| compound | symmetry | system | method | remark | result | measured |
|---|---|---|---|---|---|---|
| Mo₂Te₆Ti | C2/m, No. 12 | - | r2SCAN+rVV10 | - | Mo-site bond length averaged over the 6 nearest neighbours 2.771 Å | - |
| O₈Si₂TiZr | Immm, No. 71 | - | DD-RSH-CAM+SOC | - | calculated minimum vertical band gap 4.209 eV | - |
| As₂KTa | I4̄2d, No. 122 | - | vdW-DF2 | without LO-TO splitting | ω_max(Γ) 268 cm-1 | - |
| CSi₇ | Pmm2, No. 25 | -1.6% uniaxial deformation along [100] | vdW-DF2 | - | cell volume per atom 18.1 Å^3/atom | - |
| Cu₂IrMg₆ | P3̄m1, No. 164 | - | PET-OMAD-S (machine-learned potential) | - | elastic stiffness coefficient c44 13.34 GPa; ν_VRH 0.366; longitudinal acoustic velocity (polycrystalline average) 4.125 km/s; v_t (polycrystal) 1.898 km/s; Debye temperature from elastic constants 247.8 K | - |
| CsCl-type FeV | - | (001) in-plane biaxial strain of -3% | r²SCAN | doubtful | N(E) within ~0.2 eV of E_F 0.911 states/eV per atom; average electron speed at the Fermi level 3.647 10⁵ m/s; electron spin polarization in an energy window around E_F 33.66 %; largest atomic spin magnetic moment 2.212 Bohr magnetons; total energy per atom referenced to zero strain 16.64 meV atom⁻¹; average in-plane stress (σ_xx + σ_yy)/2 (tensile > 0) -7.523 GPa | unstrained FeV (CsCl type, ordered, Pm-3m): ordered moment 1.14 μB (for Fe, approximate, derived from sublattice moments of 80% ordered sample) |
| CsI₃Tl₂ | P3̄m1, No. 164 | - | TM | - | m_h* (harmonic average over directions) 1.161 m_e | - |
| Hf₄Mo | R3̄m, No. 166 | - | PBEsol | - | incompressibility 129 GPa | - |
| CaGa₂In₂ | P3̄m1, No. 164 | - | PET-OMAD-S (machine-learned potential) | - | cell volume per atom 24.5 Å^3/atom | - |
| orthorhombic MgSiN2 | Pna21 | -2.4% uniaxial strain along [100] | PBEsol | - | lowest optical phonon frequency at Γ (imaginary shown as negative) 208.5 cm-1; orientationally averaged electronic relative permittivity ε_r,∞ 4.423; orientationally averaged refractive index in the long-wavelength limit 2.103 | - |
| SeZn | - | (110) in-plane biaxial strain of +1% | PBEsol | without LO-TO splitting | ω_max(Γ) 207 cm-1 | unstrained SeZn (zinc blende, F-43m): highest zone-centre phonon 205 cm⁻¹ (powder, 300 K, Raman scattering) |
| Ge₂HfPd | P4/mmm, No. 123 | - | SevenNet-0 (machine-learned potential) | without LO-TO splitting | ω_max(Γ) 176 cm-1 | - |